cubic NaCaP (F$\bar{4}$3m) by N12 → K$_0$ 42 GPa
tetragonal CuGaBr$_4$ (I$\bar{4}$) by hybrid DFT (HSE06) → elastic modulus C$_{33}$ 8.86 GPa, elastic modulus C$_{44}$ 7.43 GPa, Poisson's ratio from the Hill-averaged bulk and shear moduli 0.128, polycrystalline P-wave velocity 1.751 km/s, transverse elastic wave velocity in the polycrystal 1.144 km/s, elastic-constant Debye temperature T$_D$ 116.3 K
orthorhombic NbO$_2$ (Pbca) by DFT (PBEsol) → density of states within about 0.4 eV of the Fermi energy 0.521 states/eV per atom, relative energy vs. the I41/a polymorph 35.67 meV/atom
LaAlS3 (R-3c) by DFT (PBEsol) → hole effective mass (harmonic mean over directions) 0.454 m0
HoFe3Au2 (P6/mmm), on the lattice of HoFe3Cu2 by MVS → calculated band gap 0.0 eV
orthorhombic Ge$_3$Si$_2$ (Imma) by HSEsol → calculated E$_g$^dir 0.962 eV
orthorhombic CuGeO$_3$, +1.5% shear strain between [001] and [100] by r²SCAN+D3(BJ) → mean nearest-neighbour distance 1.792 Å, d$_{min}$(Cu–first shell) 1.935 Å, longest Cu–X distance (X = first-shell neighbor) 1.938 Å
trigonal Na$_2$BeGeP$_2$ (P3m1) by N12 → K$_0$ 47 GPa
tetragonal ZrIr$_6$Al (P4/mmm), -2% uniaxial strain along [001] by r²SCAN+SOC → calculated band gap 0.0 eV
tetragonal V$_3$B$_2$ (P4/mbm) by DFT (r2SCAN) → cell parameter a 5.706 Å, c-axis length 3.011 Å, crystallographic density D$_x$ 5.910 g/cm3, mean nearest-neighbour distance 2.083 Å, d$_{min}$(B–first shell) 1.787 Å, longest B–X distance (X = first-shell neighbor) 1.787 Å [expt.: a = 5.745, c = 3.032 Å (D5a, tetragonal), density 5.83 g/cm³ (X-ray)]
trigonal TiWAl$_{10}$ (P312), +1% biaxial strain in the (0001) plane by DFT (r2SCAN) → density of states within about 0.4 eV of the Fermi energy 0.383 states/eV per atom, spin polarisation near the Fermi level -20.91 %
trigonal AuAgIn$_2$ (P3m1), at 1 GPa by MACE-MPA-0 (machine-learned potential) (remark: doubtful: it relaxed to a cell whose proportions differ from the given one's by over 8%) → mean atomic volume 22 Å3/atom
rhombohedral Bi$_2$Sn$_3$Sb$_6$ (R3m), at 0.5 GPa by DFT (r2SCAN) → mean atomic volume 31 Å3/atom
Ba4Cu2Au (P1), P1 order by DFT (r2SCAN) → density of states within about 0.4 eV of the Fermi energy 0.779 states/eV per atom, total energy with respect to the C2/m-ordered phase -3.570 meV/atom
orthorhombic WMoO$_6$ (Cmmm) by DFT (PBEsol) (remark: doubtful: the gap is so narrow that the bands may be inverted) → CBM effective mass 0.22 m0
ThSi2-type YSi2 (I41/amd), -0.5% biaxial strain in the (110) plane by DFT (PBEsol) → mean atomic volume 19 Å3/atom [expt.: unstrained YSi2 (P6/mmm): volume 17.71 Å³/atom (diffraction)]
monoclinic BaBiBS$_4$ (C2/m) by DFT (r2SCAN) → calculated E$_g$^dir 2.461 eV [expt.: band gap 2.34 eV (experimental value quoted from Geng et al.)]
tetragonal Ti$_2$Ru$_2$Co$_2$ZnAl (P$\bar{4}$m2) by WC (remark: doubtful: it includes the strain energy of another functional's geometry) → ΔE$_f$ -0.5 eV/atom
triclinic SrSbS$_4$ (P$\bar{1}$) by WC → CBM effective mass 0.41 m0
Rb2MgHgF6 (Fm-3m) by DFT (r2SCAN) → CBM effective mass 0.62 m0
cubic KMnCl$_3$ (Pm$\bar{3}$m), -3% biaxial strain in the (111) plane by HISS → mean atomic volume 25 Å3/atom
CdBiI (P21/m) by rVV10 → hole effective mass (harmonic mean over directions) 0.340 m0, G$_{Hill}$ 7.66 GPa, Young's modulus (Voigt–Reuss–Hill average) 20.37 GPa, Poisson's ratio from the Hill-averaged bulk and shear moduli 0.330
monoclinic Si$_5$Ge$_3$C$_2$ (Cm), at 3 GPa by DFT (PBEsol) → mean atomic volume 16 Å3/atom
tetragonal Ti$_2$MoNi (P4/mmm) by MACE-MPA-0 (machine-learned potential) → G$_{Hill}$ 42.63 GPa, Young's modulus (Voigt–Reuss–Hill average) 115.9 GPa, elastic modulus C$_{11}$ 223.0 GPa, elastic modulus C$_{12}$ 115.5 GPa, elastic modulus C$_{13}$ 91.12 GPa, elastic modulus C$_{33}$ 202.0 GPa
orthorhombic Mo$_4$CoPt$_2$Ni (Amm2) by DFT (PBEsol) → density of states within about 0.2 eV of the Fermi energy 1.010 states/eV per atom
4H-ZnSe (P63mc), started as P63mc (form 2) by RS-DDH → calculated E$_g$^dir 2.527 eV [expt.: ZnSe (F-43m): band gap 2.7 eV (p-type)]
monoclinic C$_{11}$H$_7$N (P2$_1$), at 3 GPa by HSE06+D3 → cell parameter a 3.633 Å, b 13.00 Å, c-axis length 7.038 Å, crystallographic density D$_x$ 1.550 g/cm3, mean nearest-neighbour distance 1.138 Å, d$_{min}$(N–first shell) 1.156 Å
orthorhombic Ca$_2$PtAu (Amm2) by DFT (PBEsol) → mean atomic volume 23 Å3/atom
A-Dy$_2$O$_3$, on the lattice of Pm2O3 by GAM (remark: doubtful: the cell isn't fully relaxed) → density of states within about 0.2 eV of the Fermi energy 3.570 states/eV per atom, spin polarisation near the Fermi level -100 %, maximum atom-resolved spin moment 4.665 μ_B
tetragonal Ca$_5$Cd$_4$Al (P4/mmm) by DFT (r2SCAN) (remark: doubtful) → density of states within about 0.2 eV of the Fermi energy 0.571 states/eV per atom
Pb4HgO5 (I4/m) by hybrid DFT (HSE06) → calculated E$_g$^dir 1.705 eV, 50th-percentile optical transition energy 4.381 eV
rhombohedral CaBi$_2$SiO$_6$ (R3) by DFT (LDA) → mean atomic volume 12 Å3/atom